compound & symmetry & system & functional & result & expt. \\
\hline
CaPd3Ti4O12 & Im-3, no. 204 & - & r2SCAN & mean atomic volume 11 Å³ per atom & volume 10.54 Å³/atom (300 K, diffraction) \\
Rb2Na3InS4 & P42/mcm, no. 132 & - & PBE & density ρ 2.69 g cm⁻³; energy relative to competing phases 20 meV per atom; cohesive energy per atom 2.97 eV atom⁻¹ & - \\
Ba2SbTe & P21/c & no spin & r2SCAN & mean atomic volume 43 Å³ per atom & - \\
EuBiSe2F & P4/nmm, no. 129 & - & r2SCAN & calculated Eg 0.0 eV & - \\
NaLi4NBr2 & R-3m, no. 166 & - & r2SCAN & calculated Eg 2.0 eV & - \\
AgAuHgP2 & Cmcm, no. 63 & - & r2SCAN+rVV10 & density ρ 8.98 g cm⁻³; energy relative to competing phases 7 meV per atom; cohesive energy per atom 3.06 eV atom⁻¹; electronic DOS g(EF) 0.00 per eV per atom & - \\
Sr8Ni8O23 & P1, no. 1 & - & r2SCAN+U & ΔEf -1.9 eV atom⁻¹ & - \\
YPdGe2 & Cmcm & - & r2SCAN & shear modulus of elasticity 24.9 GPa; Young modulus 69 GPa & - \\
Al2Sb4O13 & C2/m, no. 12 & - & r2SCAN & total magnetic moment per atom 0.0 μ_B/atom & - \\
LiYTe2 & R-3m & - & HSE06 & ΔEf -1.5 eV atom⁻¹ & - \\
Mn3CrO8 & P1, no. 1 & - & r2SCAN+U & maximum local magnetic moment 2.64 μB; saturation magnetization 0.00 T; magnetic energy difference ΔE = E_other − EFM (lowest-energy other order) -10.1 meV per magnetic atom & - \\
LuYI3Cl3 & C2 & - & r2SCAN+rVV10 & total magnetic moment per atom 0.0 μ_B/atom & - \\